Computed values

1. ordered Mg$_{0.5}$Zn$_{0.5}$O (P3m1, no. 156), (0001)-plane biaxial strain: +3%: GW (G0W0@PBE) calculated band-gap energy 3.3 eV; vs experiment: Mg0.5Zn0.5O (alloy, P63mc): band gap = 4.5 eV (film)
2. manganese thiophosphate, two-dimensional crystal: HSEsol (remark: not the ground state) calculated band-gap energy 1.9 eV
3. epsilon-FeSi (P213): GW (G0W0@PBE) (remark: doubtful: the step to a band edge, which was taken from another method's bands, may not hold here) calculated band-gap energy 0.2 eV; vs experiment: band gap = 0.07 eV (cubic B20, single crystal, 10 K, infrared reflectivity with Kramers-Kronig analysis)
4. ordered Ba$_{0.5}$Sr$_{0.5}$TiO$_3$ (P4mm, no. 99), [100] axis strained uniaxially by +2.4%: PBE0 calculated band-gap energy 4.0 eV; vs experiment: Ba0.5Sr0.5TiO3 (alloy, Pm-3m): band gap = 3.46 eV (film, optical absorption edge)
5. In3TeSeS (Cm, no. 8), external pressure of 3 GPa: HSE06@PBE calculated band-gap energy 0.9 eV
6. lead metastannate (P4mm, no. 99): AM05 calculated band-gap energy 0.8 eV; vs experiment: PbSnO3 (Fd-3m): band gap = 2.8 eV (powder, UV-vis diffuse reflectance)
7. 2H-Si$_{0.5}$Ge$_{0.5}$: rVV10 calculated band-gap energy 0.4 eV; vs experiment: Si0.5Ge0.5 (alloy, amorphous): optical gap = 1.43 eV (film, hydrogenated a-Si,Ge:H, about 50 at.% Ge, magnetron sputtered, Tauc plot)
8. Cd$_2$HgF$_6$ (C2/m, no. 12): DFT (PBEsol) calculated band-gap energy 2.0 eV